B2 MgGd by DFT-PBE → magnetization M 3.78 μB/atom [experimental value: net moment = 2.5 μB/atom (roughly, the net moment of a canted state, at a low temperature, by magnetisation measurements)]
rutile-type silica by DFT-PBEsol (remark: doubtful: it includes the strain energy of another functional's geometry) → formation enthalpy -2.72 eV atom⁻¹ [experimental value: formation enthalpy = -874.4 kJ/mol (stishovite, 298 K)]